DFT results

Ti2SiC (P4/mmm, tetragonal) (-0.5% uniaxial strain along [100]) was studied in PBEsol, where its average volume per atom equals 12.9 Å3/atom.
Ra2YMoO6 (Fm-3m) (-1.5% biaxial strain in the (001) plane) was studied in r2SCAN, where its average volume per atom equals 14.9 Å3/atom.
TiRh3 (Pm-3m) was studied in HSE06, where its average volume per atom equals 13.7 Å3/atom. As measured, it has a volume of 13.96 Å³/atom (diffraction).
Ag2ZrCl6 (R-3, rhombohedral) (-1% biaxial strain in the (0001) plane) was studied in r²SCAN+rVV10, where its average volume per atom equals 23.9 Å3/atom.